First-principles data

At the DFT (PBEsol) level, TiCo2Ge (Fm-3m) shows a volume of 12.0 Å³/atom.

According to BEEF-vdW, lead sulfide (Pb<sub>2</sub>S<sub>3</sub>) (R-3m) (constrained to the Sn<sub>2</sub>S<sub>3</sub> lattice) has a density of states within about 0.2 eV of the Fermi level of 0.681 states/eV per atom.

At the HSE06 hybrid DFT level, BeSSeTeZn<sub>2</sub> (Cm) shows a density of 4.814 g/cm³, a mean distance to the nearest neighbour of 2.325 Å, a lattice constant a of 20.53 Å, a lattice constant b of 3.952 Å, a lattice constant c of 6.818 Å and a β of the conventional cell of 109.3 °.

At the r2SCAN meta-GGA level, Au<sub>2</sub>AgZn intermetallic (P4/mmm) shows a lowest optical phonon at the zone centre (negative if imaginary) of 59.33 cm⁻¹.

At the DFT (PBEsol) level, Sc<sub>2</sub>PdCuAl<sub>4</sub> intermetallic (Amm2) shows an elastic Debye temperature of 491.6 K.

At the rVV10 level, ordered Hf<sub>0.5</sub>Ti<sub>0.5</sub>S<sub>0.25</sub>Se<sub>1.75</sub> (P3m1) ((0001) plane strained biaxially by -1%) shows a volume of 23.5 Å³/atom.

According to DD-r2SCANH, ordered Ba<sub>0.5</sub>Sr<sub>0.25</sub>Ca<sub>0.25</sub>O (P2/m) (strained +3.6% in shear between [100] and [010]) has a calculated smallest direct gap of 4.834 eV.

At the DFT-LDA level, Al8N5P3 (P3m1) shows a density of states within about 0.4 eV of the Fermi level of 0.062 states/eV per atom.

According to HSE12, rubidium lithium bismuth antimonide (Rb<sub>4</sub>Li<sub>2</sub>BiSb) (Amm2) (+1.5% axial strain in the [001] direction) has a calculated smallest direct gap of 1.400 eV, an energy relative to the unstrained cell of 0.457 meV/atom and a uniaxial stress, positive in tension of 0.241 GPa.

According to PET-OMat-S (machine-learned potential), AlGeSiZr<sub>2</sub> (Imm2) has a lowest optical phonon at the zone centre (negative if imaginary) of 90.53 cm⁻¹.

At the MACE-MPA-0+D3(BJ) (machine-learned potential) level, antiperovskite Sr3SnO (Pm-3m) (+0.8% uniaxial strain along [001]) shows a volume of 26.6 Å³/atom.

At the r2SCAN meta-GGA level, hcp Ru (P6<sub>3</sub>/mmc) (under uniaxial strain of +2% in the [1-100] direction, other dimensions fixed) shows a density of states within about 0.2 eV of the Fermi level of 0.795 states/eV per atom, a mean Fermi velocity of 6.597 10⁵ m/s, an energy relative to the unstrained cell of 9.756 meV/atom and a uniaxial stress, positive in tension of 11.28 GPa.

At the DFT (PBEsol) level, HfW2N2 (Immm) shows a lowest optical phonon at the zone centre (negative if imaginary) of 78.73 cm⁻¹, an electron-phonon coupling constant λ of 0.666 and an electrons' mean free path at 300 K of 4.671 nm.

At the r2SCAN-L level, NbRuCuAl intermetallic (F-43m) shows a density of states within about 0.2 eV of the Fermi level of 0.942 states/eV per atom and a mean Fermi velocity of 2.488 10⁵ m/s.

According to DFT (PBEsol), manganese nickel oxide (MnNiO<sub>2</sub>) (Cmmm) (pressurized to 4 GPa) has a density of states within about 0.2 eV of the Fermi level of 0.677 states/eV per atom, a spin polarisation near the Fermi level of 12.44 % and a largest spin moment on one atom of 3.776 μB.

According to optB86b-vdW, cobalt palladium silicide (CoPd<sub>3</sub>Si<sub>8</sub>) (Cmmm) has a volume of 15.2 Å³/atom.

According to r2SCAN meta-GGA, Ge<sub>2</sub>N<sub>2</sub>O (Cmc2<sub>1</sub>) ((001) plane strained biaxially by +0.8%) has a volume of 14.0 Å³/atom. When unstrained Ge2N2O (Cmc21) is measured, the volume is 13.68 Å³/atom (diffraction).

According to DFT (PBEsol), sodium lithium tin oxide (Na<sub>2</sub>Li<sub>2</sub>SnO<sub>4</sub>) (C2/m) has an elastic Debye temperature of 486.1 K.

At the rigid-ion Morse (force field) level, ordered Ba<sub>0.25</sub>Sr<sub>0.75</sub>O (Pm-3m) ((001) plane strained biaxially by -1%) (remark: without LO-TO splitting) shows a highest zone-center phonon frequency of 462 cm-1.

At the r2SCAN+rVV10 level, RuSi2 (I4/mcm) shows a volume of 13.9 Å³/atom.

At the HSE06 hybrid DFT level, Co<sub>4</sub>HfV<sub>3</sub> intermetallic (Im-3m) shows a density of states within about 0.4 eV of the Fermi level of 0.308 states/eV per atom, a spin polarisation near the Fermi level of 29.66 %, a shear modulus (Hill average) of 99.28 GPa, a Young's modulus (Hill average) of 246.6 GPa, a highest zone-centre vibration of the computed cell of 269.8 cm⁻¹ and a largest spin moment on one atom of 1.695 μB.

At the HSE06 hybrid DFT level, CsSSeY (R3m) shows a formation energy of -1.98 eV/atom.

According to HSE06 hybrid DFT, ordered HgAs<sub>1.5</sub>P<sub>0.5</sub> (Pc) (remark: doubtful) has a hole mass (harmonic mean over directions) of 0.503 m_e.

At the PET-OMat-S (machine-learned potential) level, PtCo<sub>2</sub>Pd intermetallic (P4mm) (constrained to the FeCo<sub>2</sub>Pd lattice) shows a lowest optical phonon at the zone centre (negative if imaginary) of 118.3 cm⁻¹.

According to optB88-vdW, Pt<sub>2</sub>CuAl<sub>5</sub> intermetallic (Pm) (constrained to the Ni<sub>2</sub>CuAl<sub>5</sub> lattice) has a density of states within about 0.2 eV of the Fermi level of 0.276 states/eV per atom.

At the SevenNet-0 (machine-learned potential) level, CGe<sub>3</sub>Si<sub>2</sub> (P3m1) ((10-10) plane strained biaxially by +0.5%) (remark: without LO-TO splitting) shows a highest zone-center phonon frequency of 673 cm-1.

At the HSE06 hybrid DFT level, monoclinic Li2HgGeS2Te2 (C2) (remark: doubtful) shows a hole mass (harmonic mean over directions) of 0.449 m_e.

According to r2SCAN meta-GGA, rubidium chromium bromide (Rb<sub>2</sub>CrBr<sub>4</sub>) (I4/mmm) has a calculated band gap of 0.00 eV.

At the r2SCAN meta-GGA level, zirconium mercury sulfide (ZrHgS<sub>2</sub>) (R-3m) shows a hole mass (harmonic mean over directions) of 0.942 m_e.

According to DFT (PBEsol), NaGaSe2O8 (C2/m) has a lowest optical phonon at the zone centre (negative if imaginary) of 74.97 cm⁻¹, a mean electronic relative permittivity of 3.090 and a long-wavelength refractive index (mean over directions) of 1.758.

At the HSE06 hybrid DFT level, calcium tin sulfide (CaSnS<sub>2</sub>) (P4/mmm) shows a formation energy of -1.34 eV/atom.

According to HSE06 hybrid DFT, ordered CdS<sub>0.25</sub>Se<sub>0.25</sub>Te<sub>0.5</sub> (P-42m) (strained +4.5% in shear between [001] and [100]) has a lowest optical phonon at the zone centre (negative if imaginary) of 43.06 cm⁻¹.